Calculations on zirconium monosulfide (P4/nmm) with PET-MAD-S 1.6 (machine-learned potential) (remark: doubtful: it relaxed to a cell whose proportions differ from the given one's by over 8%) yield a cell volume per atom of 18.7 A^3/atom. Measurements on it find a volume of 19.88 Å³/atom (diffraction).
With GGA-PBEsol, we obtain for Cd2Ag3 (Immm) (-4.5% uniaxial strain along [001]) a cell volume per atom of 17.6 A^3/atom.
Calculations on Ag3SO4F (P-43m) (at 4 gigapascals) with PBEsol+D3(BJ) yield a cell volume per atom of 12.6 A^3/atom.
Calculations on ScInBiO2 (I4mm) with SevenNet-0 (machine-learned potential) yield a cell volume per atom of 19.4 A^3/atom.
With r2SCAN+rVV10, we obtain for CaN2Cl2 (C2/m) (ε_biax = +0.8% in the (001) plane) a cell volume per atom of 25.7 A^3/atom.
Calculations on Mg4ZnS3Se2 (R3m) with r²SCAN yield a cell volume per atom of 23.4 A^3/atom.
Calculations on In4Ga3P3As4 (R3m) (uniaxial strain ∥ [0001]: +3%) with GGA-PBEsol yield a cell volume per atom of 25.0 A^3/atom.
Calculations on ZrNiCuZn (F-43m) with GGA-PBEsol yield a cell volume per atom of 14.0 A^3/atom.
With MACE-MPA-0 (machine-learned potential), we obtain for CsRbHg2Bi2 (P4mm) a cell volume per atom of 40.8 A^3/atom.
Calculations on Mg2ZnCdS4 (I-4) with PET-MAD-S 1.6 (machine-learned potential) yield a cell volume per atom of 22.5 A^3/atom.
Calculations on MoPd6Zn (P4/mmm) with HSE yield a cell volume per atom of 14.7 A^3/atom.
Calculations on delafossite copper aluminum oxide (R-3m) with HSE yield a cell volume per atom of 10.0 A^3/atom. In the lab, it shows a volume of 10.04 Å³/atom (diffraction).
With PET-MAD-S 1.6 (machine-learned potential), we obtain for Nb5Mo3C4 (Cm) a cell volume per atom of 13.5 A^3/atom.
With PET-OMAD-S (machine-learned potential), we obtain for W8NbMo (P-1) (-4.5% biaxial strain in the (001) plane) a cell volume per atom of 15.1 A^3/atom.
Calculations on LaNi2B2 (C2/c) with GGA-PBEsol yield a cell volume per atom of 12.8 A^3/atom.
Calculations on Ca2Pt3Zn (R-3m) with mBEEF yield a cell volume per atom of 18.2 A^3/atom.